Simulation summary

| formula | symmetry | case | measured | method | remark | result |
|---|---|---|---|---|---|---|
| ordered Co2Si0.5Ge0.5 | No. 11 | - | - | PBEsol | - | volume 10.7 Å³ per atom |
| fcc Sc(111) surface | - | film thickness 8.1 Å | Sc (phase not stated): work function 3.5 eV (polycrystal, preferred literature value) | PBE | - | work function 3.63 eV |
| SnSi2CGe2 | Cm | - | - | PBEsol | - | density of states within about 0.4 eV of the Fermi level 0.181 states/eV per atom |
| PtSeTe(010) surface | No. 8 | film thickness 5.9 Å | - | rev-vdW-DF2 | - | work function 5.25 eV |
| Ge2Sb2Te5 | Cm | neutral Ge interstitial, 36-atom cell, from the pure elements | - | r2SCAN+rVV10 | doubtful: it includes the strain energy of another functional's geometry | formation energy 0.19 eV |
| NbTaO5 | No. 25 | neutral O interstitial (O_{i}), 28-atom cell, μi = μi(pure element) | - | PBEsol | doubtful: it includes the strain energy of another functional's geometry | formation energy 3.12 eV |
| 2H-SiC | P63mc | (10-10) surface, 16.1 Å film, hydrogen-capped | - | HSE06@PBE | - | ionization energy 5.49 eV |
| ordered SnS1.5Te0.5 | No. 156 | Sb on the Te site (Sb_{Te}), sublattice concentration 1/4 | - | optB88-vdW | - | density of states within about 0.4 eV of the Fermi level 0.293 states/eV per atom |
| orthorhombic InAgS2(010) surface | - | film thickness 16.3 Å | bulk InAgS2 (Pna21): band gap 1.94 eV (powder, diffuse reflectance) | SCAN | - | calculated smallest direct gap 1.265 eV |
| ZnMg2O3 | No. 164 | neutral H at an interstitial site (H_{i}), 48-site supercell | - | r2SCAN | - | largest shift of a host atom 0.415 Å |
| ordered Ga0.8Al0.2Sb(100) surface | No. 44 | film thickness 6.6 Å | - | r2SCAN | - | surface energy 0.61 J/m² |
| MgHg2S2Se(100) surface | No. 119 | film thickness 8.4 Å | - | revPBE+D3(BJ) | doubtful: it includes the strain energy of another functional's geometry | surface energy 0.53 J/m² |